Simulation summary

We ran PBEsol on Br2O5Sr3V2 (space group No. 139) and found that its density of states within about 0.4 eV of the Fermi level is 0.415 states/eV per atom, its spin polarisation near the Fermi level is 84.96 % and its largest spin moment on one atom is 1.759 μB.
We ran r2SCAN on a free-standing 2D crystal of S2Se4Sn3 (uniaxially strained in-plane by +1%, normal to a shortest lattice vector) and found that its ionization energy is 6.58 eV.
When Cd3MnO4 (space group No. 221) is calculated with PET-OMat-S (machine-learned potential) (remark: not the ground state), the volume is 13.2 Å³ per atom.
When a sheet of TiSnTaS6 (+1.2% biaxial strain in its plane) is calculated with PET-MAD-S 1.6 (machine-learned potential), the energy relative to the unstrained cell is 3.031 meV/atom and the mean in-plane stress, positive in tension is 0.947 N/m.
When AlMn3 (space group No. 139) (under biaxial strain of +2% in the (001) plane) is calculated with r2SCAN (remark: doubtful), the energy relative to the unstrained cell is 5.050 meV/atom and the mean in-plane stress, positive in tension is 3.100 GPa.
When ordered Mg0.5Cd0.25Zn0.25O (space group No. 6) (under biaxial strain of -0.8% in the (001) plane) is calculated with revPBE+D3(BJ) (remark: doubtful), the hole mass (harmonic mean over directions) is 0.903 m_e.
We ran rigid-ion Morse (force field) on Ba2O9SrTi3 (space group No. 65) (at a pressure of 16 GPa) and found that its volume is 11.6 Å³ per atom.
We ran MS2 on a free-standing 2D crystal of Se2W and found that its ionization energy is 5.23 eV.
When BGaNSb (space group No. 160) (at a pressure of 12 GPa) is calculated with PBE, the theoretical band gap is 0.00 eV.
We ran GFN1-xTB (tight binding) on AlGa6N7 (space group No. 12) (remark: doubtful: it relaxed to a cell whose proportions differ from the given one's by over 8%) and found that its volume is 11.4 Å³ per atom.
We ran PBE on Zr3Si3N8 (space group Pm) (remark: doubtful: it includes the strain energy of another functional's geometry) and found that its formation energy is -1.13 eV per atom.
When Ta3Nb3C4 (space group P3m1) is calculated with PBEsol (remark: doubtful: it includes the strain energy of another functional's geometry), the formation energy is -0.65 eV per atom.
When ordered Sn0.5Ge0.25Si0.25Te2 (space group No. 47) is calculated with r2SCAN, the density of states within about 0.4 eV of the Fermi level is 0.679 states/eV per atom.
When Pb2SnCd2Se5 (space group R3m) is calculated with PET-MAD-S 1.6 (machine-learned potential), the lowest optical phonon at the zone centre (negative if imaginary) is 32.77 cm⁻¹.
We ran MACE-MPA-0 (machine-learned potential) on CHfSiTa (space group No. 123) and found that its volume is 14.8 Å³ per atom.
We ran MACE-MPA-0 (machine-learned potential) on Zr2Ta3C2N3 (space group I4mm) and found that its formation energy is -1.07 eV per atom.
When BiCr2InO6 (space group No. 146) is calculated with r2SCAN, the theoretical band gap is 1.47 eV.
When O2Si (space group No. 180) is calculated with PBE, the energy relative to the C2/c structure is 8.51 meV/atom.
When Ba2ZrTiO6 (space group P4mm) (+1.5% biaxial strain in the (001) plane) is calculated with SCAN, the theoretical smallest direct gap is 2.876 eV.
We ran PBE on AlAsFeN (space group No. 156) (remark: not the ground state) and found that its magnetic moment is 0.92 μB per atom.
When ordered SrZr0.5Ti0.5O3 (space group No. 25) is calculated with PBEsol+U, the energy relative to the P4/mmm structure is 0.00 meV/atom.
When Fe2MnNi (space group P2/m) is calculated with r2SCAN (remark: not the ground state; doubtful: it includes the strain energy of another functional's geometry), the formation energy is 0.14 eV per atom.
We ran PBEsol on wolframite-type FeO4W (ferromagnetic) and found that its lattice constant a is 4.646 Å, its lattice constant b is 5.659 Å, its lattice constant c is 4.930 Å, its density is 7.780 g/cm³, its mean distance to the nearest neighbour is 1.896 Å and its β of the conventional cell is 90.42 °. In experiments on FeO4W (P2/c), a = 4.742, b = 5.722, c = 4.971 Å (synchrotron powder XRD, on the paper's own axes). In experiments on FeO4W (ferberite, P2/c), the density is 7.51 g/cm³ (298 K).
When LaSbTe4 (space group P-6m2) is calculated with r²SCAN+D4, the density of states within about 0.2 eV of the Fermi level is 0.617 states/eV per atom.